alpha-Fe, (110)-plane biaxial strain: +3% / PBEsol / volume 11.2 A^3/atom [experiment: unstrained Fe (Im-3m): volume 11.70 Å³/atom (8 K, diffraction)]